Simulation summary

With r2SCAN+D3, we obtain for Heusler SnZrPd2 a volume of 18 Å3/atom.
Experiment gives HgSe (F-43m) a highest zone-centre phonon of 133 cm⁻¹ (90 K, Raman scattering). Calculations on zinc-blende mercury(II) selenide (space group F-43m) with DFT-PBE (remark: without LO-TO splitting) yield a highest optical phonon frequency at Γ of 110 cm⁻¹.